InAl2As2Sb (space group Pm) was studied in r2SCAN, where its formation energy equals -0.40 eV per atom.
Within PET-OMat-S (machine-learned potential), Si10GeC (space group Cm) is found to have a formation energy of 0.13 eV per atom.
Within optB88-vdW, TaMoIr2 (space group Cmmm, no. 65) (remark: doubtful: it includes the strain energy of another functional's geometry) is found to have a formation energy of -0.46 eV per atom.
VPt2 (space group Cmcm, no. 63) was studied in r2SCAN, where its formation energy equals -0.54 eV per atom. In the lab, VPt2 (Immm) shows a formation enthalpy of -111.6 kJ/mol (direct synthesis calorimetry at 1473 K).
Co3RuPd4Si4 (space group I-42m, no. 121) was studied in PBEsol, where its formation energy equals -0.54 eV per atom.
SrAu5 (space group P6/mmm, no. 191) was studied in SCAN, where its formation energy equals -0.54 eV per atom.
Within OFR2, Zr6FeIn2 (space group P-62m, no. 189) (remark: doubtful: it includes the strain energy of another functional's geometry) is found to have a formation energy of -0.26 eV per atom.
BaLaCuS2Se (space group Cmcm, no. 63) was studied in r2SCAN+D4, where its formation energy equals -1.98 eV per atom.
CaPdAuP2 (space group I-4m2, no. 119) was studied in r2SCAN, where its formation energy equals -0.69 eV per atom.
LiVOsSn (space group F-43m, no. 216) was studied in RPA@r2SCAN, where its formation energy equals -0.23 eV per atom.
CuPt-ordered Ga2AsSb (space group R3m) was studied in PBEsol, where its formation energy equals -0.18 eV per atom.
MgCuIn (space group F-43m, no. 216) was studied in LDA, where its formation energy equals -0.10 eV per atom.